Computed values

LaRhPdGa2 in I-4m2, #119, Pd-site Li, substituted fraction x = 1/5 by DFT-r2SCAN => cell parameter a 4.300 angstrom, c-axis length 10.36 angstrom, average bond length at the dopant site (4 nearest neighbors) 2.441 angstrom, atomic volume change ΔΩ/Ω_0 0.239 %
Ni3Zn3Ga in R-3m, #166 by DFT-r2SCAN => cell parameter a 7.976 angstrom, c-axis length 4.933 angstrom, volumetric mass density 8.100 g/cc, ⟨d_NN⟩ 2.445 angstrom, average distance between Zn and its 6 nearest neighbours 2.452 angstrom
Nb3Rh in Pm-3n, #223, Nb-site W, dopant: W, 16.7% by DFT-r2SCAN => cell parameter a 5.116 angstrom, average bond length at the dopant site (14 nearest neighbors) 2.970 angstrom, atomic volume change ΔΩ/Ω_0 -1.841 %
Nb3Co8Al in Pmmm, #47 by DFT-PBEsol => cell parameter a 3.509 angstrom, b lattice parameter 3.653 angstrom, c-axis length 11.17 angstrom, volumetric mass density 9.015 g/cc, ⟨d_NN⟩ 2.504 angstrom, average distance between Nb and its 12 nearest neighbours 2.568 angstrom
chalcopyrite zinc tin arsenide, Sn-site Bi, substituted fraction x = 1/8 by DFT-r2SCAN => cell parameter a 5.890 angstrom, c-axis length 11.81 angstrom, average bond length at the dopant site (4 nearest neighbors) 2.782 angstrom, atomic volume change ΔΩ/Ω_0 1.269 %
BaNiO2 in Cmcm, #63, Ni-site Ir, dopant: Ir, 25% by DFT-r2SCAN => cell parameter a 5.716 angstrom, b lattice parameter 9.320 angstrom, c-axis length 4.806 angstrom, average bond length at the dopant site (4 nearest neighbors) 2.048 angstrom, atomic volume change ΔΩ/Ω_0 2.045 %
ZnV2O4 in I41/amd by DFT-PBEsol (remark: not the ground state) => cell parameter a 5.886 angstrom, c-axis length 8.323 angstrom; vs experimental value: a = 5.953, c = 8.374 Å (1.8 K, neutron powder diffraction)
Cs2Sr2AsBi in P4mm, #99, Bi-site Te, substituted fraction x = 1/4 by DFT-r2SCAN => cell parameter a 5.608 angstrom, c-axis length 8.772 angstrom, average bond length at the dopant site (5 nearest neighbors) 3.446 angstrom, atomic volume change ΔΩ/Ω_0 0.087 %